Calculated properties

Experimentally, ZnGeN2 (Pna21) has a volume of 11.40 Å³/atom (diffraction). Calculations on ZnGeN₂ (zinc germanium nitride) (space group No. 160) with PET-MAD-S 1.6+D3(BJ) (machine-learned potential) yield an atomic volume of 11.4 A^3/atom.
Experiment gives Nb2O5 (C2/c) a volume of 11.91 Å³/atom (diffraction). Calculations on Nb2O5 (space group I4/mmm) with PBE (remark: doubtful) yield an atomic volume of 19.1 A^3/atom.
As measured, MoB2 (P6/mmm) has a volume of 8.14 Å³/atom (diffraction). Calculations on α-MoB2 (space group P6/mmm) with BLYP yield an atomic volume of 9.1 A^3/atom.
Calculations on Ge6SSe2Te3 (space group C2) with PBE yield an atomic volume of 25.4 A^3/atom.
Calculations on Ba₂BiPbO₆ (barium bismuth lead oxide) (space group No. 12) with revPBE yield an atomic volume of 17.1 A^3/atom.
Calculations on cubic perovskite RbFeF₃ with PET-OMat-S (machine-learned potential) (remark: not the ground state) yield an atomic volume of 15.3 A^3/atom.
With PBEsol, we obtain for the Ca-Bi compound Ca₅Bi₃ (space group No. 193) an atomic volume of 31.5 A^3/atom.
In experiments on NbC (Fm-3m), the volume is 11.16 Å³/atom (diffraction). Calculations on rock-salt NbC (space group Fm-3m) with MS2 yield an atomic volume of 11.1 A^3/atom.
With MACE-MPA-0 (machine-learned potential), we obtain for SnSiO₄ (space group No. 164) an atomic volume of 22.3 A^3/atom.
When P3N5 (Imm2) is measured, the volume is 9.25 Å³/atom (diffraction). With LDA, we obtain for gamma-triphosphorus pentanitride an atomic volume of 9.1 A^3/atom.
With r2SCAN, we obtain for BaPbSn2O6 (space group Amm2) (-3% biaxial strain in the (100) plane) an atomic volume of 13.4 A^3/atom.
Experiment gives PtSn2 (Fm-3m) a volume of 22.19 Å³/atom (diffraction). Calculations on fluorite-type PtSn₂ with PET-MAD-S 1.6 (machine-learned potential) yield an atomic volume of 22.7 A^3/atom.
Measurements on ScMn4Al8 (I4/mmm) find a volume of 14.99 Å³/atom (diffraction). With PBEsol, we obtain for the Sc-Mn-Al compound ScMn₄Al₈ (space group No. 139) an atomic volume of 14.0 A^3/atom.
With PBE, we obtain for RuNiGe₂ (ruthenium nickel germanide) (space group No. 4) an atomic volume of 13.8 A^3/atom.
With SevenNet-l3i5 (machine-learned potential), we obtain for In₂PAs (space group No. 115) an atomic volume of 28.0 A^3/atom.
As measured, ScN (Fm-3m) has a volume of 11.39 Å³/atom (diffraction). Calculations on layered hexagonal scandium nitride with LDA yield an atomic volume of 12.8 A^3/atom.
Calculations on Ti₃MoSi₈ (titanium molybdenum silicide) (space group No. 38) with LDA yield an atomic volume of 13.5 A^3/atom.
Calculations on HfTi2V2N5 (space group R3m) (-0.8% biaxial strain in the (0001) plane) with PBE yield an atomic volume of 9.6 A^3/atom.
Calculations on WCrGe2Si2 (space group Amm2) (+1% biaxial strain in the (100) plane) with MACE-MPA-0 (machine-learned potential) yield an atomic volume of 14.1 A^3/atom.
Calculations on GeSi₂N₄ (space group No. 6) (at p = 20 GPa) with SevenNet-0 (machine-learned potential) yield an atomic volume of 10.4 A^3/atom.
With PET-MAD-S 1.6 (machine-learned potential), we obtain for Sb3B5As8 (space group Pm) an atomic volume of 20.9 A^3/atom.
Calculations on W₃TaS₄Se₄ (space group No. 156) (ε_biax = +0.8% in the (0001) plane) with PBE+D3(BJ) yield an atomic volume of 19.2 A^3/atom.
In the lab, unstrained Ge (Fd-3m) shows a volume of 22.64 Å³/atom (298 K, diffraction). With optB86b-vdW, we obtain for hexagonal-diamond germanium (space group No. 194) (ε_biax = -2.4% in the (101̄0) plane) an atomic volume of 23.1 A^3/atom.
In experiments on TiC (Fm-3m) at ambient pressure, the volume is 10.13 Å³/atom (diffraction). Calculations on TiC (space group P3m1) (at 4.5 GPa) with PET-MAD-S 1.6 (machine-learned potential) yield an atomic volume of 11.1 A^3/atom.